Computed values

KMnSe2 (I-4m2) by r2SCAN → a 3.915 Å, cell parameter along the c axis 13.95 Å, ρ 3.913 g/cm^3, average distance from each atom to its closest neighbor 2.694 Å
La3Cu2 (Fmmm) by r2SCAN → a 5.189 Å, unit-cell edge length b 5.190 Å, cell parameter along the c axis 20.10 Å, ρ 6.672 g/cm^3, average distance from each atom to its closest neighbor 3.126 Å, Cu–neighbour distance averaged over the 8 closest atoms 3.140 Å
MgZnS2 (I-42d) by r2SCAN → a 5.538 Å, cell parameter along the c axis 11.01 Å, ρ 3.026 g/cm^3, average distance from each atom to its closest neighbor 2.369 Å, d_min(Zn–first shell) 2.345 Å, d_max from Zn to its first coordination shell 2.345 Å
Sn4SiGe3 (Cm), under uniaxial strain of -0.5% in the [001] direction by r2SCAN → a 16.02 Å, unit-cell edge length b 4.306 Å, cell parameter along the c axis 7.395 Å, ρ 5.292 g/cm^3, average distance from each atom to its closest neighbor 2.537 Å, d_min(Sn–first shell) 2.608 Å
Cd3Se2Te (P3m1) by r2SCAN → a 4.439 Å, cell parameter along the c axis 21.75 Å, ρ 5.574 g/cm^3, average distance from each atom to its closest neighbor 2.685 Å
Sc2AuIn (P4/mmm), pressure: 0.5 GPa by r2SCAN → a 3.363 Å, cell parameter along the c axis 7.355 Å, ρ 8.019 g/cm^3, average distance from each atom to its closest neighbor 2.964 Å, d_min(Sc–first shell) 2.920 Å, d_max from Sc to its first coordination shell 3.391 Å
InAl2PAs2 (Imm2) by PBEsol → a 4.064 Å, unit-cell edge length b 12.13 Å, cell parameter along the c axis 5.737 Å, ρ 4.104 g/cm^3, average distance from each atom to its closest neighbor 2.423 Å, d_min(In–first shell) 2.540 Å
NbCuSe2 (P63mc) by r2SCAN → a 3.553 Å, cell parameter along the c axis 13.79 Å, ρ 6.923 g/cm^3, average distance from each atom to its closest neighbor 2.415 Å
Hf3Sn2S5Se5 (P3m1) by r²SCAN+D3(BJ) → a 3.710 Å, cell parameter along the c axis 30.36 Å, ρ 6.094 g/cm^3, average distance from each atom to its closest neighbor 2.608 Å
SnGeSeTe (R3m), (0001) in-plane biaxial strain of -3% by r2SCAN → a 4.079 Å, cell parameter along the c axis 23.33 Å, ρ 5.897 g/cm^3, average distance from each atom to its closest neighbor 2.783 Å, d_min(Sn–first shell) 2.781 Å, d_max from Sn to its first coordination shell 2.781 Å
VB2 (R-3m), under uniaxial strain of -1.6% in the [0001] direction by r2SCAN → a 2.940 Å, cell parameter along the c axis 19.70 Å, ρ 4.904 g/cm^3, average distance from each atom to its closest neighbor 1.867 Å, d_min(B–first shell) 1.698 Å, d_max from B to its first coordination shell 1.793 Å; vs experiment: unstrained VB2 (AlB2 type, P6/mmm): density 5.1 g/cm³ (X-ray density)
CuAu-ordered GaAlAs2 by r2SCAN → a 4.014 Å, cell parameter along the c axis 5.665 Å, ρ 4.486 g/cm^3, average distance from each atom to its closest neighbor 2.455 Å, d_min(Al–first shell) 2.453 Å, d_max from Al to its first coordination shell 2.453 Å
Ni2AgZn (P4/mmm), pressure: 6 GPa by r2SCAN (remark: doubtful: two programs disagree under PBEsol) → a 2.810 Å
Ti3Al (P63/mmc) by r2SCAN → a 5.747 Å, cell parameter along the c axis 4.631 Å, ρ 4.277 g/cm^3, average distance from each atom to its closest neighbor 2.817 Å, Al–neighbour distance averaged over the 12 closest atoms 2.851 Å; vs experiment: a = 5.77, c = 4.62 Å (DO19), density 4.2 g/cm³
HgMoO4 (C2/c), (100) in-plane biaxial strain of -2.4% by r2SCAN (remark: doubtful: two programs disagree under PBEsol) → a 11.43 Å; vs experiment: HgMoO4 (C2/c): a = 11.282, b = 6.055, c = 5.154 Å (structure determination, on the paper's own axes)
H3BOF4 (P-1), pressure: 1.5 GPa by r²SCAN+D3(BJ) (remark: doubtful: two programs disagree under rVV10) → a 4.272 Å, volume change -6.680 %; vs experiment: H3BOF4 (P-1): a = 4.758, b = 6.047, c = 6.352 Å (on the paper's own axes)
beta-GaSe (P63/mmc) by r²SCAN+D3(BJ) → a 3.754 Å, cell parameter along the c axis 16.06 Å, ρ 5.037 g/cm^3, average distance from each atom to its closest neighbor 2.444 Å, d_min(Ga–first shell) 2.431 Å, d_max from Ga to its first coordination shell 2.457 Å; vs experiment: a = 3.755, c = 15.94 Å (hexagonal), density 5.03 g/cm³ (hexagonal)
Cd4S3Te (Amm2) by r2SCAN → a 4.281 Å, unit-cell edge length b 8.569 Å, cell parameter along the c axis 12.07 Å, ρ 5.052 g/cm^3, average distance from each atom to its closest neighbor 2.583 Å
SrO2 (Immm), pressure: 2.5 GPa by HSE06 → a 4.179 Å, unit-cell edge length b 4.386 Å, cell parameter along the c axis 4.869 Å, ρ 4.451 g/cm^3, average distance from each atom to its closest neighbor 1.832 Å, d_min(Sr–first shell) 2.544 Å; vs experiment: SrO2 (tetragonal, I4/mmm) at ambient pressure: density 4.78 g/cm³ (298 K)
PdTeO3 (P21/m) by r²SCAN+rVV10 → a 3.885 Å, unit-cell edge length b 6.245 Å, cell parameter along the c axis 6.397 Å, ρ 6.190 g/cm^3, average distance from each atom to its closest neighbor 1.929 Å, lattice angle β of the conventional cell 102.9 deg
LiSrZnF6 (P312), (0001) in-plane biaxial strain of +0.75% by r2SCAN → a 5.172 Å, cell parameter along the c axis 5.194 Å, ρ 3.781 g/cm^3, average distance from each atom to its closest neighbor 2.002 Å, d_min(Li–first shell) 2.002 Å, d_max from Li to its first coordination shell 2.002 Å
Hf3MoGa2 (P2/m) by r2SCAN → a 4.504 Å, unit-cell edge length b 3.551 Å, cell parameter along the c axis 7.152 Å, ρ 11.79 g/cm^3, average distance from each atom to its closest neighbor 2.822 Å, Hf–neighbour distance averaged over the 14 closest atoms 3.062 Å
cubic BaFeO3, (111) in-plane biaxial strain of +2.4% by r2SCAN → a 3.989 Å, ρ 6.317 g/cm^3, average distance from each atom to its closest neighbor 2.153 Å, d_min(Fe–first shell) 1.994 Å, d_max from Fe to its first coordination shell 1.994 Å, strain perpendicular to the (111) plane -1.087 %; vs experiment: unstrained BaFeO3 (cubic perovskite, Pm-3m): a = 3.97 Å (powder); unstrained BaFeO3 (perovskite type): density 6.303 g/cm³ (X-ray cell volume)
ZnGa3Al4 (Imm2) by PBEsol → a 5.479 Å, unit-cell edge length b 9.071 Å, cell parameter along the c axis 5.451 Å, ρ 4.688 g/cm^3, average distance from each atom to its closest neighbor 2.647 Å